Calculated properties

orthorhombic Al₃Cu₃ScY₂ (Amm2, #38) by r²SCAN => formation energy per atom -0.48 eV per atom
orthorhombic ordered Cs₀.₅K₀.₂₅Li₀.₂₅Br (P2₁2₁2, #18) by r2SCAN+rVV10 => formation energy per atom -1.91 eV per atom
tetragonal PbAu₂C₄N₄ (P4/mmm, #123) by r²SCAN => magnetic moment 0.00 Bohr magnetons per atom
KPrTe4 (P4/nbm) by r²SCAN => volume per atom 36.0 Å³ per atom [measured: volume = 34.89 Å³/atom (diffraction)]
L21 GaTaCo₂ by r²SCAN => theoretical density 11.85 g/cc, formation energy ΔE_cp relative to the most competing phases -111 meV atom⁻¹, cohesive energy of the solid 5.43 eV per atom, total DOS at the Fermi energy 0.18 per eV per atom
BaBeTiO4 (P63) by r²SCAN => formation energy per atom -3.21 eV per atom
tetragonal BeNiThSi₂ (I-4m2, #119) by r²SCAN => magnetic moment 0.00 Bohr magnetons per atom
monoclinic RhNi₂Li₃O₆ (C2, #5) by r2SCAN+U => magnetic moment 0.17 Bohr magnetons per atom
orthorhombic Ti₃O₄F₃ (Pmmm, #47) by r2SCAN+rVV10 => magnetic moment 0.09 Bohr magnetons per atom
TiMoN2 (P63/mmc), no spin by r²SCAN => incompressibility 328 GPa
orthorhombic PtNi₄Mn (Amm2, #38), element: H by r²SCAN => mean hydrogen binding energy in the H-filled host -0.06 eV
rocksalt barium monoxide (Fm-3m, #225) by r²SCAN => mean linear thermal expansion coefficient at 300 K within the full quasi-harmonic approximation (r2SCAN) 16.7 ×10⁻⁶ K⁻¹, degree of cancellation of the positive thermal expansivity contribution by negative-γ phonon modes at T = 300 K (r2SCAN meta-GGA) 0.0 % [measured: linear thermal expansion coefficient = 17.8 10⁻⁶/K (B1, 293 to 1148 K)]
corundum-type chromic oxide by r2SCAN+U => theoretical density 5.20 g/cc, formation energy ΔE_cp relative to the most competing phases -156 meV atom⁻¹ [measured: density = 5.21 g/cm³ (eskolaite, 298 K)]
monoclinic Fe₄BiAc₃O₁₂ (Pm, #6) by r2SCAN linear response, mean field => molecular-field Néel point from a linear-response calculation 945 K
trigonal FeCsSiO₄ (P31c, #159) by r2SCAN+U => volume per atom 17.2 Å³ per atom
tetragonal HeCoF₃ (P4/mbm, #127) by HSE => volume per atom 11.2 Å³ per atom
hexagonal CrLa₃As₅ (P6₃/mcm, #193) by GGA-PBE => magnetic moment 0.00 Bohr magnetons per atom
orthorhombic Cu₂KF₇ (Immm, #71) by r²SCAN => magnetic moment 0.00 Bohr magnetons per atom
BaSeO3 (P21/m) by GGA-PBE => volume per atom 18.2 Å³ per atom
PbAl2Te4 (I-4) by HSE => calculated E_g^dir 1.92 eV
hexagonal WMnCl₅ (P-6, #174) by r2SCAN+U => volume per atom 31.0 Å³ per atom
(NH2S2Cl)2(S2Cl2)(Cl2)2 (C2) by r2SCAN+D4 => theoretical density 1.93 g/cc
Rb2MnS2 (Ibam) by r2SCAN+rVV10 => largest local moment 4.07 μ_B, magnetisation μ_0M 0.00 T, energy of the lowest non-ferromagnetic order relative to the ferromagnetic state -186 meV per magnetic atom
monoclinic MgMnO₄H₂ (C2/m, #12) by GGA-PBE => volume per atom 9.0 Å³ per atom